First-principles data

ordered Ge0.75Si0.25 (P-4m2, no. 115), under 4 GPa pressure
functional: GGA-PBEsol
remark: without LO-TO splitting
highest phonon wavenumber at q = 0 (without LO–TO splitting): 415 cm⁻¹

monoclinic As2Se3 (P21/c)
functional: rVV10
remark: without LO-TO splitting
highest phonon wavenumber at q = 0 (without LO–TO splitting): 256 cm⁻¹

AuO (P42/mmc, no. 131)
functional: BEEF-vdW
remark: without LO-TO splitting
highest phonon wavenumber at q = 0 (without LO–TO splitting): 389 cm⁻¹

Ga2AlPAs2 (Cm)
functional: PET-OMat-S (machine-learned potential)
remark: without LO-TO splitting
highest phonon wavenumber at q = 0 (without LO–TO splitting): 405 cm⁻¹

ordered Cs0.5K0.5NaTe (P4mm, no. 99), (110) biaxial strain, ε = -1.2%
functional: r²SCAN
remark: without LO-TO splitting
highest phonon wavenumber at q = 0 (without LO–TO splitting): 180 cm⁻¹

Sn2PtS3Se3 (P3m1), +2.4% uniaxial strain along [0001]
functional: rVV10
remark: without LO-TO splitting
highest phonon wavenumber at q = 0 (without LO–TO splitting): 304 cm⁻¹

TaCuSn (P63/mmc, no. 194)
functional: LDA
remark: without LO-TO splitting
highest phonon wavenumber at q = 0 (without LO–TO splitting): 221 cm⁻¹

CaSeS (Cmcm, no. 63)
functional: LDA
remark: without LO-TO splitting
highest phonon wavenumber at q = 0 (without LO–TO splitting): 319 cm⁻¹

Y2RuNiZn (Imm2, no. 44), (001) biaxial strain, ε = +2%
functional: GGA-PBEsol
remark: without LO-TO splitting
highest phonon wavenumber at q = 0 (without LO–TO splitting): 202 cm⁻¹

La3As2O (Immm, no. 71)
functional: r²SCAN
remark: without LO-TO splitting
highest phonon wavenumber at q = 0 (without LO–TO splitting): 216 cm⁻¹

InPbS3 (P-31m)
functional: LDA
remark: without LO-TO splitting
highest phonon wavenumber at q = 0 (without LO–TO splitting): 310 cm⁻¹

Pb2Hg2ZnS5 (I-4m2)
functional: r²SCAN
remark: without LO-TO splitting
highest phonon wavenumber at q = 0 (without LO–TO splitting): 275 cm⁻¹

BaAuIn (P-6m2, no. 187), fixed BaPdIn cell
functional: LDA
remark: without LO-TO splitting
highest phonon wavenumber at q = 0 (without LO–TO splitting): 179 cm⁻¹

Li3AgCl4 (R3m, no. 160)
functional: GGA-PBEsol
remark: without LO-TO splitting
highest phonon wavenumber at q = 0 (without LO–TO splitting): 407 cm⁻¹

V2Se3 (R-3c, no. 167)
functional: GGA-PBEsol
remark: not the ground state; doubtful; without LO-TO splitting
highest phonon wavenumber at q = 0 (without LO–TO splitting): 303 cm⁻¹

zinc-blende AlAs (F-43m), -2% biaxial strain in the (111) plane
functional: PBEsol+D4
remark: without LO-TO splitting
highest phonon wavenumber at q = 0 (without LO–TO splitting): 373 cm⁻¹
experiment: unstrained AlAs (zinc blende, F-43m): highest zone-centre phonon 363 cm⁻¹ (Raman)

NbF4 (niobium tetrafluoride) (I4/mmm, no. 139), under uniaxial strain of +1% in the [100] direction
functional: r2SCAN+rVV10
remark: without LO-TO splitting
highest phonon wavenumber at q = 0 (without LO–TO splitting): 637 cm⁻¹

ordered Zr0.5Ti0.5S3 (Pm, no. 6), shear strain of +5.4% between the [010] and [001] directions
functional: PET-OMat-S+D3(BJ) (machine-learned potential)
remark: without LO-TO splitting
highest phonon wavenumber at q = 0 (without LO–TO splitting): 549 cm⁻¹

GaNbO4 (gallium niobate) (Pnc2, no. 30)
functional: PET-OMAD-S (machine-learned potential)
remark: without LO-TO splitting
highest phonon wavenumber at q = 0 (without LO–TO splitting): 823 cm⁻¹

Cd5ZnSSe5 (R3, no. 146), (0001) biaxial strain, ε = -1%
functional: HSE12s
remark: without LO-TO splitting
highest phonon wavenumber at q = 0 (without LO–TO splitting): 276 cm⁻¹

Pb2MgSnSe4 (P2/m, no. 10), [010] axis strained by +2.25%, remaining dimensions unchanged
functional: r²SCAN
remark: without LO-TO splitting
highest phonon wavenumber at q = 0 (without LO–TO splitting): 172 cm⁻¹

CdHg2Zn3S6 (Pmm2, no. 25)
functional: Stillinger-Weber (force field)
remark: without LO-TO splitting
highest phonon wavenumber at q = 0 (without LO–TO splitting): 449 cm⁻¹

RhAl3 (Pm-3m, no. 221)
functional: PET-OMat-S (machine-learned potential)
remark: without LO-TO splitting
highest phonon wavenumber at q = 0 (without LO–TO splitting): 353 cm⁻¹

ordered AuTlI1.5Br2.5 (P1, no. 1), (001) biaxial strain, ε = +1.5%
functional: rVV10
remark: without LO-TO splitting
highest phonon wavenumber at q = 0 (without LO–TO splitting): 216 cm⁻¹

CaReF6 (R-3, no. 148)
functional: SevenNet-0+D3(BJ) (machine-learned potential)
remark: without LO-TO splitting
highest phonon wavenumber at q = 0 (without LO–TO splitting): 623 cm⁻¹

TiMo2CN2 (Cm, no. 8)
functional: SevenNet-l3i5 (machine-learned potential)
remark: without LO-TO splitting
highest phonon wavenumber at q = 0 (without LO–TO splitting): 629 cm⁻¹

Rh2Zr3Cd (Fmmm), on the lattice of Rh2CdIn3
functional: GGA-PBEsol
remark: without LO-TO splitting
highest phonon wavenumber at q = 0 (without LO–TO splitting): 242 cm⁻¹

PdAl2 (Fm-3m, no. 225)
functional: LDA
remark: without LO-TO splitting
highest phonon wavenumber at q = 0 (without LO–TO splitting): 289 cm⁻¹

Au2MgSiTe4 (I-4, no. 82)
functional: GGA-PBEsol
remark: without LO-TO splitting
highest phonon wavenumber at q = 0 (without LO–TO splitting): 326 cm⁻¹

ordered Ru2CS0.5Se0.5 (P-6m2, no. 187)
functional: HSE06
remark: without LO-TO splitting
highest phonon wavenumber at q = 0 (without LO–TO splitting): 434 cm⁻¹

ordered AlP0.25As0.75 (R3m, no. 160), (0001) biaxial strain, ε = +1%
functional: GGA-PBEsol
remark: without LO-TO splitting
highest phonon wavenumber at q = 0 (without LO–TO splitting): 428 cm⁻¹

wurtzite GaN (P63mc), +1% biaxial strain in the (11-20) plane
functional: GGA-PBEsol
remark: without LO-TO splitting
highest phonon wavenumber at q = 0 (without LO–TO splitting): 663 cm⁻¹
experiment: unstrained GaN (P63mc): highest zone-centre phonon 692 cm⁻¹ (300 K, inelastic x-ray scattering)